Task: estimate the HSE06 result for rhenium on the chromium site (12-fold site) in Cr₂₃C₆ [No. 225] (1 in 23).
Answer: N(E) within ~0.4 eV of EF 0.503 states/eV per atom

Task: estimate the PBEsol result for the NaCl-type ruthenium monohydride (110) surface (11.2 Å film).
Answer: workfunction 4.45 eV

Q: What does HSE06 give for nickel on the iron site in barium iron tantalate [No. 225] (1 in 4) (remark: not the ground state; doubtful)?
A: The computed widest band gap in the vicinity of the Fermi level is 2.039 eV.

Task: estimate the HISS result for the Pd₂NiAu (101̄0) surface [No. 166] (4.0 Å film).
Answer: N(E) within ~0.2 eV of EF 0.292 states/eV per atom, spin polarization ratio near the Fermi energy -7.46 % and highest spin magnetic moment among all atomic sites 1.565 μB

Q: What does MGGAC give for Sr₂PtH₆ [No. 64]?
A: The computed widest band gap in the vicinity of the Fermi level is 1.761 eV and the computed highest occupied to lowest unoccupied eigenvalue gap is 1.761 eV.

Q: What does HISS give for the MnZn₂N₃ (110) surface [No. 36] (9.4 Å film) (remark: not the ground state)?
A: The magnetic moment is 0.33 μB/atom.

Task: estimate the HSE06 result for the (11-20) surface of UBi2O6 [P-3m1] (5.8 Å film).
Answer: computed min. direct gap 3.624 eV

Q: What does BEEF-vdW give for VMo6 [C2/m]?
A: The mean atomic volume is 15.5 A^3/atom.

Q: What does HSE06 give for platinum on the molybdenum site in La₂MoO₆ [No. 142] (1 in 4) (remark: doubtful: it includes the strain energy of another functional's geometry)?
A: The substitutional energy is 10.06 eV.

Task: estimate the r2SCAN result for Zr₅CdPb₃ [No. 193].
Answer: a 8.879 Å and c 5.999 Å

Task: estimate the HSE06 result for sulfur on the phosphorus site in K₂NaInP₂ [No. 15] (1 in 8) (remark: doubtful: the moment doesn't fit the electron count, so bands are partly filled on this k-mesh).
Answer: computed widest band gap in the vicinity of the Fermi level 1.461 eV, computed highest occupied to lowest unoccupied eigenvalue gap 0.000 eV, total spin moment per cell 0.750 μB and highest spin magnetic moment among all atomic sites 0.125 μB

Task: estimate the PBEsol result for the K2NiF4-type calcium orthosilicate (001) surface [No. 139] (17.4 Å film).
Answer: E_vac − E_CBM 0.86 eV

Task: estimate the HSE06 result for HfMnO₄ [No. 13] (remark: not the ground state).
Answer: highest spin magnetic moment among all atomic sites 2.685 μB

Q: What does HSE06 give for the neutral niobium vacancy (site 2 of 4) in Nb₇Mo [No. 123] (32-atom cell, Nb-rich) (remark: doubtful: it includes the strain energy of another functional's geometry)?
A: The defect formation energy is 3.24 eV.

Measurements on Co2Si (Pnma) find a volume of 10.89 Å³/atom (diffraction).
Q: What does r2SCAN give for α-dicobalt silicide?
A: The mean atomic volume is 10.4 A^3/atom.

Q: What does PBEsol+DMFT give for the V₄SnC₂Se (112̄0) surface [No. 187] (4.6 Å film)?
A: The largest lasting magnetic moment of any d shell in the paramagnetic regime is 0.303 μB, the largest instantaneous d-electron local moment is 1.813 μB and the quasiparticle mass enhancement is 1.256.

Task: estimate the HSE06 result for the ordered Ba₀.₅Sr₀.₅ (001) surface [No. 141] (9.6 Å film) (remark: doubtful: it includes the strain energy of another functional's geometry).
Answer: specific surface energy 0.32 J/m^2

Q: What does HSE06 give for calcium on the barium site in BaOsF₆ [No. 166] (1 in 4) (remark: doubtful: it includes the strain energy of another functional's geometry)?
A: The substitutional energy is 1.38 eV.

Task: estimate the PBEsol result for Pb substituting for Sc in thortveitite (Sc2Si2O7) [C2/m] (16.7% Pb).
Answer: computed widest band gap in the vicinity of the Fermi level 3.165 eV and computed highest occupied to lowest unoccupied eigenvalue gap 0.204 eV

Task: estimate the r²SCAN+D4 result for a neutral Se-on-Ga antisite (next to 1 Al and 3 Te) in GaAlTeSe [P3m1] (48-atom cell).
Answer: total spin moment per cell 1 μB and highest spin magnetic moment among all atomic sites 0.310 μB

Task: estimate the GAM result for Nb₁₁W [No. 71].
Answer: N(E) within ~0.4 eV of EF 1.340 states/eV per atom

Q: What does PBEsol give for the AuAgSn₂ (001) surface [No. 11] (7.0 Å film)?
A: The N(E) within ~0.2 eV of EF is 0.387 states/eV per atom.

Task: estimate the r2SCAN result for the YNi₂Ge (101̄0) surface [No. 194] (10.5 Å film).
Answer: specific surface energy 1.98 J/m^2

Q: What does HSE06 give for ZrNbMo₂Cr₄C₄ [No. 107]?
A: The N(E) within ~0.4 eV of EF is 0.463 states/eV per atom, the VRH shear modulus G is 167.5 GPa, the Hill-averaged Young's modulus is 420.2 GPa, the highest phonon frequency at q = 0 for the cell used in the calculation is 732.5 cm^-1, the excess enthalpy over a mechanical mixture of P4mm NbMoCr₂C₂ and P4mm ZrMoCr₂C₂ is -0.150 meV per atom and the Poisson's ratio (Voigt–Reuss–Hill average) is 0.254.